1. NTb [Fm-3m]: AM05 elastic modulus C<sub>33</sub> 358 GPa, elastic modulus C<sub>44</sub> 120 GPa, elastic modulus C<sub>66</sub> 120 GPa
2. tetragonal Mo<sub>2</sub>N: vdW-DF2 average volume per atom 13 A^3/atom; vs expt.: volume 11.76 Å³/atom (diffraction)